DFT results

SevenNet-0 (machine-learned potential) predicts that hexagonal Al1 In1 P2 Sn4 (P$\bar{6}$m2, #187) has a volume of 25.1 Å³/atom. PET-OMat-S (machine-learned potential) gives monoclinic ordered Si$_{0.5}$Ge$_{0.5}$O$_2$ (P2$_1$/c, #14) ((001) biaxial strain, ε = +0.75%) a volume of 9.0 Å³/atom. r2SCAN predicts that WRu (P-6m2) has a volume of 14.7 Å³/atom. Measurements on SiC (F-43m) find a volume of 10.35 Å³/atom (diffraction). PBE+D4 predicts that 3C-silicon carbide has a volume of 10.2 Å³/atom. r2SCAN gives tetragonal Al2 Hf1 Mg1 O6 (P4/mmm, #123) a volume of 9.4 Å³/atom. PET-MAD-S 1.6 (machine-learned potential) gives hexagonal Hf1 N2 Nb1 (P$\bar{6}$m2, #187) (at 10 GPa) a volume of 10.7 Å³/atom. PBE predicts that cubic Cr3 Cu1 N1 (Pm$\bar{3}$m, #221) (remark: doubtful: a missing or small moment may come from starting with too little spin, or none) has a volume of 10.8 Å³/atom. PET-OMat-S (machine-learned potential) predicts that cubic double perovskite Sr$_2$AlSbO$_6$ (ε_[110] = +1.5%, uniaxial) has a volume of 12.2 Å³/atom. PBE predicts that hexagonal Al3 Cu3 Pt2 (P$\bar{6}$m2, #187) has a volume of 15.1 Å³/atom. PBE predicts that AuCu3Sn4 (P2/m) (at 4.5 GPa) has a volume of 19.5 Å³/atom. PBEsol predicts that TiTaGeSi3 (C222) (-1.5% biaxial strain in the (010) plane) has a volume of 14.1 Å³/atom. MACE-MPA-0 (machine-learned potential) predicts that monoclinic ordered Sn$_{0.25}$Ge$_{0.75}$Te (C2/m, #12) (ε_[100] = -1.2%, uniaxial) has a volume of 28.3 Å³/atom. PBEsol gives tetragonal La1 Na1 Se8 W2 (I$\bar{4}$, #82) a volume of 27.3 Å³/atom. SevenNet-l3i5 (machine-learned potential) predicts that trigonal C3 Si2 Sn3 (P3m1, #156) has a volume of 16.8 Å³/atom. rev-vdW-DF2 predicts that orthorhombic ordered W$_{0.25}$Mo$_{0.75}$Te$_2$ (Pmm2, #25) (ε_[100] = +2%, uniaxial) has a volume of 25.7 Å³/atom. PBE+D3(BJ) gives TaWAs2Cl2 (P-6m2) (at 2 GPa) a volume of 17.8 Å³/atom.